DFT results

Q: What does HSE06 hybrid DFT give for monoclinic GaTe (C2/m)?
A: The theoretical lowest direct bandgap is 1.70 eV.
When it is measured, the band gap is 1.66 eV (monoclinic layered, photoluminescence).

Q: What does r2SCAN+U give for Ni2Ge3O8 (Cmce)?
A: The formation energy per atom is -1.66 eV/atom.

Task: estimate the r2SCAN+rVV10 result for the (001) surface of ZnSiBi2 (I-42d).
Answer: surface energy 0.64 J/m²

Task: estimate the PBEsol+DMFT at 600 K result for orthorhombic nickel monosilicide (Pnma) (double counting: following, bands: pbesol, kelvin: 600).
Answer: proportion of states on the magnetic ions at the poorer edge of the DMFT band gap, defined as 0 if the gap is absent or set by a broad band 0.00 %

Q: What does r2SCAN+rVV10 give for moncheite (platinum ditelluride)?
A: The mass density is 9.97 g/cm3, the energy relative to competing phases is -80 meV/atom, the cohesive energy is 4.14 eV/atom and the total DOS at the Fermi energy is 0.40 per eV per atom.
In experiments on it, the density is 10.16 g/cm³ (moncheite).

Task: estimate the the RPA on the volume (on r2SCAN's orbitals) result for D022 TaNi3 (I4/mmm).
Answer: equilibrium volume V_0 within the random phase approximation (RPA) 12.27 Å³/atom
When it is measured, the volume is 12.26 Å³/atom (diffraction).

Q: What does r2SCAN meta-GGA give for AlSiCN (Pmc2_1)?
A: The formation energy per atom is -0.93 eV/atom.

Q: What does r2SCAN meta-GGA give for the Mn-Co-Ga compound Mn15Co4Ga (P4/mmm)?
A: The maximum magnetic moment on an individual atom is 3.74 Bohr magnetons, the volume magnetization μ_0M is 1.02 T, the absolute value of the spin polarization at E_F is 18 % and the energy gain of the FM state over the most stable alternative spin configuration is -175 meV per magnetic atom.

Q: What does r2SCAN meta-GGA give for tungsten manganese boride (W2MnB2) (P4/mbm)?
A: The maximum magnetic moment on an individual atom is 2.43 Bohr magnetons, the volume magnetization μ_0M is 0.00 T, the absolute value of the spin polarization at E_F is 0.00 % and the energy gain of the FM state over the most stable alternative spin configuration is -38 meV per magnetic atom.

Q: What does r2SCAN meta-GGA give for the (111) surface of AuBe (P213)?
A: The surface energy is 1.24 J/m².

Task: estimate the r2SCAN+rVV10 result for the (100) surface of C22H4O2F8 (P-1).
Answer: surface energy 0.16 J/m²

Task: estimate the r2SCAN meta-GGA result for the Au-Zr-Al compound Au2ZrAl (Pmmn).
Answer: average volume per atom 18.0 Å³/atom

Task: estimate the r2SCAN meta-GGA result for Cu4P3Se4 (P-1).
Answer: bulk modulus B_0 41 GPa

Task: estimate the r2SCAN meta-GGA result for MgSnN2 (magnesium tin nitride) (Pmc2_1).
Answer: average volume per atom 13.9 Å³/atom

Task: estimate the AFQMC on cohesion (against r2SCAN) result for scheelite strontium tungstate.
Answer: auxiliary-field quantum Monte Carlo correction to the cohesive energy 0.00 eV/atom

Q: What does r2SCAN meta-GGA give for the Ni-Al compound Ni4Al (I4/m)?
A: The maximum magnetic moment on an individual atom is 0.43 Bohr magnetons, the volume magnetization μ_0M is 0.33 T, the absolute value of the spin polarization at E_F is 53 % and the energy gain of the FM state over the most stable alternative spin configuration is 11 meV per magnetic atom.